DFT results

According to PET-OMat-S (machine-learned potential), orthorhombic CdSrH4 (Cmc2_1) (under an applied pressure of 2 GPa) has an average volume per atom of 12.6 Å³ per atom.

According to PBE, monoclinic WZrS4 (Pc) has an average volume per atom of 19.4 Å³ per atom.

At the PBE level, trigonal Ga2BAs3 (P3m1) ((10-10) biaxial strain, ε = +1.2%) shows an average volume per atom of 20.9 Å³ per atom.

According to PET-OMAD-S (machine-learned potential), trigonal Ga3In3N4As2 (P3m1) has an average volume per atom of 16.9 Å³ per atom.

According to PBEsol+D3, trigonal In4Se3S (P3m1) has an average volume per atom of 27.3 Å³ per atom.

According to PBEsol, hexagonal Pd2TeSe (P-6m2) (under an applied pressure of 1 GPa) has an average volume per atom of 23.0 Å³ per atom.

At the MACE-MPA-0 (machine-learned potential) level, hexagonal InAu2 (P6_3/mmc) (under an applied pressure of 10 GPa) shows an average volume per atom of 18.2 Å³ per atom.

According to rigid-ion Morse (force field), trigonal ZnMgO2 (P3m1) has an average volume per atom of 11.9 Å³ per atom.

According to WC, hexagonal cobalt(II) selenide (CoSe) (P6_3/mmc) (under an applied pressure of 3 GPa) has an average volume per atom of 14.2 Å³ per atom. Measurements on CoSe (P63/mmc) at ambient pressure find a volume of 15.12 Å³/atom (diffraction).

According to MACE-MPA-0 (machine-learned potential), CoCu2 (I4/mmm) (+1% biaxial strain in the (110) plane) has an average volume per atom of 11.7 Å³ per atom.

According to MACE-MPA-0+D3(BJ) (machine-learned potential), hexagonal ZnCdS2 (P6_3mc) has an average volume per atom of 22.3 Å³ per atom.

According to PBEsol, rhombohedral Sc4Te2Se (R-3m) ((0001) biaxial strain, ε = -2%) has an average volume per atom of 23.0 Å³ per atom.

At the PBEsol level, spinel CdCr2Se4 (Fd-3m) shows an average volume per atom of 21.8 Å³ per atom. Measurements on it find a volume of 22.07 Å³/atom (diffraction).

According to LDA, NiAs-type titanium(II) sulfide (uniaxial strain ∥ [0001]: -0.5%) has an average volume per atom of 13.9 Å³ per atom. Experiment gives unstrained TiS (P63/mmc) a volume of 15.18 Å³/atom (diffraction).

According to PBE, hexagonal Pb3Co9Pr3Si2 (P-62m) has an average volume per atom of 16.6 Å³ per atom.

At the r2SCAN level, orthorhombic NiLa2O4 (Fmmm) shows an average volume per atom of 13.4 Å³ per atom. In experiments on NiLa2O4 (Cmce), the volume is 13.39 Å³/atom (diffraction).